Simulation summary

PBEsol gives TaRu3B in Pm-3m (remark: without LO-TO splitting) a highest zone-center phonon frequency of 703 cm⁻¹.
HSE06 predicts that stannite-type CuMn2InSe4 (-2.25% (001) biaxial strain) (remark: without LO-TO splitting) has a highest zone-center phonon frequency of 230 cm⁻¹.
HSE06 gives Mg4LaY in F-43m (-4.5% (110) biaxial strain) (remark: without LO-TO splitting) a highest zone-center phonon frequency of 344 cm⁻¹.
r²SCAN+D4 predicts that zinc-blende ZnS in F-43m (-2% uniaxial strain along [001]) (remark: without LO-TO splitting) has a highest zone-center phonon frequency of 282 cm⁻¹. Experiment gives unstrained ZnS (F-43m) a highest zone-centre phonon of 276.9 cm⁻¹ (inelastic neutron scattering at room temperature).
PET-OMAD-S (machine-learned potential) predicts that ScAg2Ga in P4/mmm (remark: without LO-TO splitting) has a highest zone-center phonon frequency of 217 cm⁻¹.
rVV10 gives AuH4WNS4 in I-4 (on the lattice of AgH4WNS4) (remark: without LO-TO splitting) a highest zone-center phonon frequency of 3239 cm⁻¹.
HSE06 predicts that Sc2RuMg in P4/mmm (under 1.5 GPa) (remark: without LO-TO splitting) has a highest zone-center phonon frequency of 306 cm⁻¹.
r2SCAN predicts that ScAu5 in F-43m (remark: without LO-TO splitting) has a highest zone-center phonon frequency of 245 cm⁻¹.
PET-MAD-S 1.6 (machine-learned potential) predicts that Nb2W3Mo4 in P-3m1 (+1% (0001) biaxial strain) (remark: without LO-TO splitting) has a highest zone-center phonon frequency of 218 cm⁻¹.
SevenNet-l3i5 (machine-learned potential) gives Sr2AgAuCu2Si4 in C222 (remark: without LO-TO splitting) a highest zone-center phonon frequency of 343 cm⁻¹.
r2SCAN predicts that Ba2AuIn3 in Cm (+3% biaxial strain in the (001) plane) (remark: without LO-TO splitting) has a highest zone-center phonon frequency of 125 cm⁻¹.
PBEsol predicts that TiAuIn in F-43m (remark: without LO-TO splitting) has a highest zone-center phonon frequency of 199 cm⁻¹.
r2SCAN gives InAl5P6 in C222 (remark: without LO-TO splitting) a highest zone-center phonon frequency of 449 cm⁻¹.
r2SCAN predicts that cubic HgTe in F-43m ((001) in-plane biaxial strain of -4.5%, no out-of-plane cell relaxation) (remark: without LO-TO splitting) has a highest zone-center phonon frequency of 129 cm⁻¹. When HgTe (zinc blende, F-43m) is measured, the highest zone-centre phonon is 116 cm⁻¹ (film, 1.5 K, resonant Raman scattering).
r2SCAN predicts that Tl2BaPtO4 in I-4m2 (remark: without LO-TO splitting) has a highest zone-center phonon frequency of 634 cm⁻¹.
r2SCAN gives ZnHgO2 in C2/c (-3% (001) biaxial strain) (remark: without LO-TO splitting) a highest zone-center phonon frequency of 627 cm⁻¹.